First-principles data

MnTe$_2$ (space group R-3m, No. 166) by SCAN+rVV10 → formation energy from the elements -0.37 eV per atom; vs measured: MnTe2 (Pa-3): formation enthalpy -124.7 kJ/mol (powder, 298 K, EMF with liquid electrolyte)
In$_2$Zn$_3$Se$_6$ (space group R3, No. 146) by DFT-HSE06 → formation energy from the elements -0.77 eV per atom
As$_2$S$_2$Se (space group R-3m, No. 166), +1.5% biaxial strain in the (0001) plane, other dimensions held by SOGGA → computed band gap 0.56 eV; vs measured: unstrained As2S2Se (amorphous): optical gap 2.1 eV
CaLaPt2Si4 (space group Amm2) by DFT-HSE06 → D(E) averaged from about 0.2 eV below to about 0.2 eV above E$_F$ 0.314 states/eV per atom
NiLaBaSbO$_6$ (space group Cm, No. 8), at 2 GPa by PBE0-1/3 → total magnetic moment per atom 0.20 Bohr magnetons per atom
H4NiO2I2 (space group Pmna), at 2.5 GPa by TASK → photon energy at which the absorption coefficient reaches 10 μm⁻¹ 2.356 eV, R at 589 nm 16.96 %, optical constant n at 589 nm 2.381, optical constant k at λ = 589 nm 0.194, optical constant k at λ = 193 nm 0.058
SnPb$_2$S$_3$ (space group Amm2, No. 38), -1.5% uniaxial strain along [001] by rev-vdW-DF2 → atomic volume 25.0 Å3/atom
MnBiO$_3$ (space group R3, No. 146) by r2SCAN+rVV10 (remark: not the ground state) → maximum local spin moment 4.350 μB; vs measured: MnBiO3 (monoclinic perovskite, C2): ordered moment 3.2 μB (for Mn, 20 K, neutron powder diffraction)
RhZnF$_6$ (space group P-3, No. 147) by SevenNet-0 (machine-learned potential) → ΔE relative to the R-3 configuration 104.6 meV per atom
Ru$_2$TaZr (space group P4/mmm, No. 123), -1.2% uniaxial strain along [100] by DFT-PBEsol → D(E) averaged from about 0.2 eV below to about 0.2 eV above E$_F$ 0.812 states/eV per atom, mean Fermi velocity ⟨v$_F$⟩ 3.500 10⁵ m/s, strain energy 1.991 meV per atom, axial stress under uniaxial loading (tensile positive) -3.273 GPa
LiNaB$_2$C$_2$ (space group P-6m2, No. 187), +3% uniaxial strain along [0001], other dimensions held by DFT-PBEsol → computed lowest direct band-gap energy E$_{dir}$ 0.498 eV
AlGaCu$_2$O$_4$ (space group P-3m1, No. 164) by GW (G0W0 from PBE) → computed band gap 2.56 eV; vs measured: CuAl0.5Ga0.5O2 (alloy, R-3m): band gap 2.84 eV (optical absorption)
MgHfO3 (space group P4mm) by MACE-MPA-0 (machine-learned potential) (remark: doubtful: it relaxed to a cell whose proportions differ from the given one's by over 8%) → C$_{11}$ 153.5 GPa, C$_{12}$ 30.92 GPa, C$_{13}$ 43.96 GPa, C$_{33}$ 76.16 GPa, C$_{44}$ -53.17 GPa
Sn$_3$O$_4$ (space group P2$_1$/c, No. 14), -0.75% uniaxial strain along [001] by LAK → electron band mass 0.52 mₑ
NiFe$_2$B$_3$ (space group R32, No. 155), on the lattice of Fe2RuB3 by DFT-PBEsol → C$_{44}$ 164.6 GPa, maximum local spin moment 0.717 μB
Rh$_5$ScSb (space group P4/mmm, No. 123) by DFT-r2SCAN → atomic volume 16.3 Å3/atom